DFT results

At the r2SCAN level, HfNi₄S₄ (I4̄2m, #121) shows a K0 of 110 GPa. At the PET-OMAD-S+D3(BJ) (machine-learned potential) level, NaCd₂InSe₄ (I4̄2m, #121) shows an average volume per atom of 28.1 Å^3/atom. According to AM05, molybdenum diphosphide (Cmc2₁, #36) (+1.6% biaxial strain in the (001) plane) has a calculated electronic band gap of 0.00 eV. In the lab, unstrained MoP2 (orthorhombic Cmc21) shows a band gap of 0 eV (metallic, no gap). At the MACE-MPA-0+D3(BJ) (machine-learned potential) level, Hg₃Zn₂S₅ (R3m, #160) shows a polycrystalline shear modulus in the Voigt-Reuss-Hill approximation of 16.76 GPa, a Young's modulus (Voigt–Reuss–Hill average) of 46.06 GPa, a C11 of 85.09 GPa, a C12 of 43.75 GPa, a C13 of 46.04 GPa and a C33 of 111.4 GPa. At the TASK level, HfPtS4 (P1) (at 6 GPa) shows a calculated direct band gap of 0.874 eV. At the PBEsol level, Ga₄AlP₂As₃ (Imm2, #44) shows a heat of formation of -0.37 eV atom⁻¹. At the HSE06 level, SnGe₅SeTe₅ (Cm, #8) (+3% uniaxial strain along [001], other dimensions held) shows a calculated direct band gap of 0.985 eV. According to PBEsol, Hf₄IrNi₃ (R3̄m, #166) has an average volume per atom of 15.9 Å^3/atom. According to r2SCAN, MgZnSe₂ (I4̄2d, #122) has an average volume per atom of 24.4 Å^3/atom. At the r2SCAN level, Mg₂MoO₅ (Cmcm, #63) (at 15 GPa) shows an a of 3.781 Å, a length of lattice vector b of 9.463 Å, a unit-cell edge length c of 9.597 Å, a mass density of 4.344 g/cm3, a mean nearest-neighbour distance of 1.888 Å and a minimum first-shell distance around Mg of 1.925 Å. According to PBEsol+U, sodium bismuth titanate (R3, #146) (+2.4% biaxial strain in the (0001) plane) has a CBM effective mass of 0.66 mₑ. According to HSE06, bismuth oxysulfide (Pnnm, #58) (at 1.5 GPa) (remark: doubtful: the cell's symmetry or starting geometry may have kept it from a lower structure) has a maximum first-shell bond length around sulfur of 3.806 Å and a volumetric strain of -3.468 %. According to PBEsol, KBe2F5 (C2) has a calculated electronic band gap of 7.30 eV. According to r2SCAN, Rb₂AsSnH (P2₁/m, #11) has a polycrystalline shear modulus in the Voigt-Reuss-Hill approximation of 8.46 GPa, a Young's modulus (Voigt–Reuss–Hill average) of 22.12 GPa, a νH of 0.307, a polycrystalline longitudinal sound velocity of 2.825 km/s and an isotropic aggregate VS of 1.489 km/s. According to vdW-DF3-opt1, Pd₃In (Pm3̄m, #221) (+0.8% uniaxial strain along [111]) has a mean density of states in a window of roughly ±0.2 eV centred on EF of 0.828 states/eV per atom, an average Fermi velocity of 3.486 10⁵ m/s, a total energy per atom referenced to zero strain of 0.558 meV atom⁻¹ and a stress along the uniaxial loading direction (positive for tension) of 1.461 GPa. At the PET-MAD-S 1.6 (machine-learned potential) level, InGa₆As₇ (R3m, #160) shows an average volume per atom of 23.6 Å^3/atom.